* Se4TaW (Pmmn), 2D sheet, 2 layers thick: r²SCAN calculated E_gap 0.00 eV
* Ag3AsCa3P2 (P-6): GGA-PBEsol calculated E_gap 0.00 eV
* Cd4PbSe5(100) surface (Imm2), slab thickness = 6.6 Å: GGA-PBE calculated E_gap 1.27 eV
* alpha-gallium sesquioxide(0001) surface (R-3c), slab thickness = 9.0 Å: HSE06@PBE calculated E_gap 4.62 eV [measured: bulk Ga2O3 (α, corundum, R-3c): band gap = 5.1 eV]
* ordered Mo0.25W0.75Se3 (P4): HSEsol calculated E_gap 0.60 eV
* ordered InS0.5Se0.5, 2D sheet: GGA-PBE calculated E_gap 1.51 eV
* ordered CuIn0.5Al0.5O2 (P-3m1): PBEsol+U calculated E_gap 0.89 eV
* ordered Zn0.25Hg0.75Te (P-43m): HSE06 calculated E_gap 0.41 eV
* Al2Hf2NiTi3Zr (Pm): LDA calculated E_gap 0.00 eV
* tetradymite-type Bi2Se2Te, 2D sheet, 1 monolayer: HSE06@PBE calculated E_gap 1.71 eV [measured: bulk Bi2Se2Te (alloy, R-3m): band gap = 0.25 eV (ARPES at 10-80 K)]
* NbO5V (Cm): RPBE calculated E_gap 1.77 eV
* hexagonal gallium monotelluride (P6_3/mmc), 2D sheet, 1 monolayer: GGA-PBE calculated E_gap 1.63 eV [measured: GaTe (P63/mmc): smallest direct gap = 1.45 eV (film, optical transmission)]